{"formula": "Sr2VSiO6", "sg": "Fm-3m", "case": "no spin", "xc": "r2SCAN", "compression modulus [GPa]": 213}
{"formula": "ordered Hg0.5Cd0.5Se", "sg": "P212121", "xc": "r²SCAN+rVV10", "compression modulus [GPa]": 22}
{"formula": "RbAl2PS6", "sg": "I422", "xc": "r2SCAN", "compression modulus [GPa]": 13}
{"formula": "RhSbS", "sg": "P213", "xc": "r2SCAN", "compression modulus [GPa]": 131}
{"formula": "LiRhF6", "sg": "R-3", "xc": "r2SCAN", "compression modulus [GPa]": 22}
{"formula": "Tl2AgSbSe4", "sg": "C2/c", "xc": "r²SCAN+rVV10", "compression modulus [GPa]": 55}
{"formula": "CsBa7Ge3Bi", "sg": "Pm", "xc": "r²SCAN+rVV10", "compression modulus [GPa]": 22}
{"formula": "TiBe3", "sg": "R-3m", "xc": "PBE", "compression modulus [GPa]": 127}
{"formula": "Rb3Te2S", "sg": "P-62m", "xc": "r²SCAN+rVV10", "compression modulus [GPa]": 16}
{"formula": "CaVO3", "sg": "Pnma", "xc": "r2SCAN", "compression modulus [GPa]": 92}
{"formula": "LiLaTiO4", "sg": "P4/nmm", "xc": "r2SCAN", "compression modulus [GPa]": 129}
{"formula": "K3Be2P2F", "sg": "I4/mmm", "xc": "r²SCAN+rVV10", "compression modulus [GPa]": 40}
{"formula": "ordered Sr0.75Ca0.25Si2", "sg": "R32", "xc": "r2SCAN", "compression modulus [GPa]": 65}
{"formula": "perovskite sodium magnesium fluoride", "sg": "Pnma", "xc": "r2SCAN", "compression modulus [GPa]": 78, "experimental value": "bulk modulus 75.6 GPa (single crystal, Brillouin scattering)"}
{"formula": "BaTe2O6", "sg": "Cmcm", "xc": "r2SCAN", "compression modulus [GPa]": 87, "experimental value": "bulk modulus 88 GPa (synchrotron X-ray diffraction in a diamond-anvil cell)"}
{"formula": "Zr2TiO3", "sg": "P-62m", "xc": "r2SCAN", "compression modulus [GPa]": 220}